crystal	symmetry	theory	volume at 300 K with vibrations by PBEsol [Å³ per atom]	observed
AgLi$_2$Cl$_3$	#164	PBEsol, at 300 K with vibrations	18.50	-
Ho3InN	Pm-3m	PBEsol, at 300 K with vibrations	21.23	volume 21.59 Å³/atom (diffraction)
Ni$_2$Y$_4$C$_5$	#25	PBEsol, at 300 K with vibrations	13.95	-
Rh$_3$Ac$_4$	#220	PBEsol, at 300 K with vibrations	27.81	-
CrMoC$_2$	#187	PBEsol, at 300 K with vibrations	9.24	-
Zn$_3$Cu	#63	PBEsol, at 300 K with vibrations	13.26	-
TlHg$_2$Au$_4$	#166	PBEsol, at 300 K with vibrations	20.92	-
CuGe$_2$P$_3$	#44	PBEsol, at 300 K with vibrations	19.15	-
Ru$_2$YbSi$_2$	#139	PBEsol, at 300 K with vibrations	16.38	-
Al$_3$Zn$_9$Mo$_2$	#164	PBEsol, at 300 K with vibrations	15.83	-
TlDy	#221	PBEsol, at 300 K with vibrations	26.23	volume 26.22 Å³/atom (diffraction)
Th$_2$Y$_2$SbAs$_3$	#166	PBEsol, at 300 K with vibrations	26.40	-
LaAgO$_2$	#166	PBEsol, at 300 K with vibrations	19.03	-
HgBaNa$_2$Sb$_2$	#156	PBEsol, at 300 K with vibrations	29.55	-
Ti$_4$As$_3$	#220	PBEsol, at 300 K with vibrations	15.79	-
Tc$_2$TaPa	#225	PBEsol, at 300 K with vibrations	17.59	-
Zr$_3$O	#182	PBEsol, at 300 K with vibrations	17.55	Zr3O (R-3c): volume 17.83 Å³/atom (diffraction)
Mo2NiB2	Immm	PBEsol, at 300 K with vibrations	10.18	volume 10.23 Å³/atom (diffraction)
Zr$_5$Hf	#189	PBEsol, at 300 K with vibrations	22.46	-